Simulation summary

NbRh2Cu (P4/mmm)
functional: vdW-DF3-opt1
average volume per atom: 13.9 A^3/atom

ordered AlTe₀.₇₅Se₀.₂₅At (P1, no. 1), 1 GPa
functional: rVV10
average volume per atom: 34.7 A^3/atom

L12-ordered Au₃Cu
functional: r2SCAN+D3(BJ)
average volume per atom: 16.1 A^3/atom
experimental value: volume = 15.76 Å³/atom (diffraction)

Al₂SbBi (P4̄m2, no. 115)
functional: MS0
average volume per atom: 31.0 A^3/atom

Mg₃In (P6₃/mmc, no. 194)
functional: r2SCAN meta-GGA
average volume per atom: 22.2 A^3/atom

LiCa₂PSe (P4/mmm, no. 123)
functional: DFT (PBEsol)
average volume per atom: 25.5 A^3/atom

Ba2H3Cl (P-3m1)
functional: r2SCAN meta-GGA
average volume per atom: 20.6 A^3/atom

BaCaH2O2At2 (Cm)
functional: HSE06 hybrid DFT
average volume per atom: 25.9 A^3/atom

BeO (P42/mnm), +4.5% uniaxial strain along [100]
functional: DFT (PBEsol)
average volume per atom: 7.3 A^3/atom
experimental value: unstrained BeO (P42/mnm): volume = 6.97 Å³/atom (diffraction)

ordered Cd₀.₂₅Zn₀.₇₅Se₀.₂₅Te₀.₇₅ (Amm2, no. 38)
functional: DFT (PBEsol)
average volume per atom: 27.9 A^3/atom

GaAl₂N₃ (Imm2, no. 44)
functional: vdW-DF3-opt2
average volume per atom: 10.9 A^3/atom

TaTiMo₂P₄ (Pmm2, no. 25)
functional: DFT-LDA
average volume per atom: 14.4 A^3/atom

RbMnSe₂ (I4̄m2, no. 119)
functional: r2SCAN meta-GGA
average volume per atom: 28.4 A^3/atom

MoNb₂CN₂ (I4/mmm, no. 139)
functional: MACE-MPA-0 (machine-learned potential)
average volume per atom: 11.2 A^3/atom

ordered YAl₀.₅Ga₀.₅WO₆ (P3̄, no. 147)
functional: DFT (PBEsol)
average volume per atom: 11.2 A^3/atom

TaSi (P213)
functional: r2SCAN meta-GGA
average volume per atom: 15.8 A^3/atom

Pt₂Si₃ (P6₃/mmc, no. 194)
functional: rMS-RPBEl
average volume per atom: 15.9 A^3/atom

DyIrSi₃ (I4mm, no. 107), [100] axis strained uniaxially by +1%
functional: r2SCAN meta-GGA
remark: doubtful: the cells may be in different spin or electronic states, so their differences needn't come from the stated change
average volume per atom: 17.2 A^3/atom

CaNiGeSi₂ (I4mm, no. 107)
functional: HSE06 hybrid DFT
average volume per atom: 16.6 A^3/atom

La₃YO (Pm3̄m, no. 221), 0.5 GPa
functional: DFT (PBEsol)
average volume per atom: 26.2 A^3/atom

Ba₂ScSbO₆ (Fm3̄m, no. 225), +1.5% biaxial strain parallel to (001)
functional: SCAN
average volume per atom: 14.1 A^3/atom

Cs₂CaSe₂ (Ibam, no. 72)
functional: r2SCAN meta-GGA
average volume per atom: 42.3 A^3/atom

rutile niobium(IV) oxide, 2.5 GPa
functional: BLYP
average volume per atom: 12.2 A^3/atom
experimental value: NbO2 (I41/a) at ambient pressure: volume = 11.68 Å³/atom (diffraction)

Pb₂SnSTe₂ (P3̄m1, no. 164)
functional: DFT (PBEsol)
average volume per atom: 29.9 A^3/atom